Simulation summary

When the Fe2Co(11-20) surface in P-6m2 (film thickness 3.6 Å) is calculated with HSEsol, the computed band gap E_g is 0.0 eV.

We ran HSE on Ni5GaSe8 in I-4m2 and found that its electronic DOS in a window of about ±0.4 eV centered on the Fermi energy is 0.489 states/eV per atom.

When the IrBi2(110) surface in C2/m (film thickness 7.8 Å) is calculated with GGA-PBEsol, the electronic DOS in a window of about ±0.2 eV centered on the Fermi energy is 0.583 states/eV per atom.

When wurtzite beryllium oxide in P63mc is calculated with HSE, the computed band gap E_g is 9.5 eV. In experiments on it, the band gap is 10.6 eV.

When the AgGaOS(001) surface in P21/c (film thickness 11.6 Å) is calculated with vdW-DF2, the computed minimum direct band gap is 1.666 eV.

We ran r²SCAN on neutral interstitial Y in BaYB12 in Fm-3m (supercell size: 56 atoms, reference: pure elements) and found that its E_f is 4.5 eV.

When TeO3 in R-3c is calculated with GW (G0W0 from r2SCAN), the computed largest spacing between adjacent energy levels near the Fermi level is 3.541 eV and the computed energy separation between the highest filled and lowest empty states is 3.541 eV. Measurements on it find a band gap of 3.25 eV (VF3-type rhombohedral (phase I, beta-TeO3), powder).

We ran vdW-DF2 on an Al-on-Cd substitution (next to 1 Se and 3 Te) in Cd3ZnSeTe3 in Pmm2 (1 of 12 replaced) (remark: doubtful: it includes the strain energy of another functional's geometry) and found that its substitution energy is -0.1 eV.

When CaNb3O8 in Cm is calculated with r²SCAN, the electronic DOS in a window of about ±0.4 eV centered on the Fermi energy is 0.255 states/eV per atom.

We ran r2SCAN+rVV10 on a neutral Si-site vacancy in SnGeSi2O8 in P2/m (supercell size: 48 atoms, reference: pure elements) and found that its E_f is 14.8 eV.

We ran r²SCAN on V9W2 in C2/m and found that its theoretical density is 9.057 g/cm3, its mean NN distance is 2.569 Å, its a-axis length is 12.47 Å, its b-axis length is 4.286 Å, its length of lattice vector c is 6.552 Å and its conventional-cell β is 120.1 degrees.

We ran r2SCAN+D3(BJ)-ATM+SOC on the HfNbPd(100) surface in P4/nmm (film thickness 5.1 Å) and found that its workfunction is 3.7 eV.